Simulation summary

mBEEF run on hexagonal Ir3Nb (P63/mmc) finished: V/N = 14.3 A^3/atom; vs measured: Ir3Nb (Pm-3m): volume = 14.72 Å³/atom (diffraction)
DFT-LDA run on tetragonal BaCu6Si2Sr (P-4m2), superlattice with 1/1 periodicity finished: computed band-gap energy = 0.00 eV
r2SCAN meta-GGA run on monoclinic Br4Cl2Na2Nb (C2/m) finished: average bond length from Na to its 11 closest atoms = 3.546 Å
mBJ run on orthorhombic Ga2S2Se2Zn (Cmm2), superlattice with 1/1 periodicity finished: computed band-gap energy = 2.32 eV
WC run on orthorhombic CaPb2Se3 (Immm) finished: computed band-gap energy = 1.10 eV
revTPSS run on rhombohedral RbScSe2 (R3m) finished: harmonic mean of the directional hole effective masses = 0.477 mₑ
HSE06 hybrid DFT run on tetragonal C2CuRb (P42/mmc) finished: electron band mass = 0.48 mₑ
LDA (VWN) run on trigonal In3Pt2 (P-3m1) finished: computed band-gap energy = 0.00 eV
MACE-MPA-0 (machine-learned potential) run on HfZrIr3Ni3 (Pmmm), 2 + 2 superlattice finished: arithmetic mean of the Voigt and Reuss shear moduli = 114.5 GPa, isotropic Young's modulus in the Voigt–Reuss–Hill (VRH) scheme = 292.4 GPa, Poisson's ratio from the Hill-averaged bulk and shear moduli = 0.277, polycrystalline longitudinal sound velocity = 5.051 km/s, shear sound speed (polycrystalline) = 2.806 km/s, Debye temperature (elastic) = 380.7 K
r2SCAN meta-GGA run on B19 AuTi finished: mean density of states in a window of roughly ±0.4 eV centred on E_F = 0.745 states/eV per atom, spin polarization near E_F = 19.90 %, largest atomic spin magnetic moment = 0.991 Bohr magnetons; vs measured: ordered moment = 0.15 μB (orthorhombic Pmma, for Ti, neutron diffraction)
DFT (PBEsol) run on tetragonal CuIrTi4 (P4/mmm) finished: ΔE_f = -0.40 eV/atom
PET-OMat-S (machine-learned potential) run on triclinic AgH4Li3S2Se2 (P1), superlattice with 1/1 periodicity finished: V/N = 17.8 A^3/atom
DFT (PBEsol) run on rhombohedral CdHgPb2S3Se (R3m), superlattice with 1/1 periodicity finished: V/N = 23.4 A^3/atom
r2SCAN meta-GGA run on tetragonal CuPdSn (I4/mmm) finished: theoretical density = 9.616 g/cm3, mean nearest-neighbour distance = 2.654 Å, cell length a = 3.850 Å, c-axis lattice parameter = 13.45 Å, average bond length from Pd to its 9 closest atoms = 2.692 Å
DFT (PBEsol) run on Al2NbVO8 (F-43m), 1 + 1 superlattice finished: V/N = 11.6 A^3/atom
r2SCAN meta-GGA run on tetragonal Se2Si (I-42d) finished: computed band-gap energy = 2.85 eV; vs measured: Se2Si (phase not stated): band gap = 2.4 eV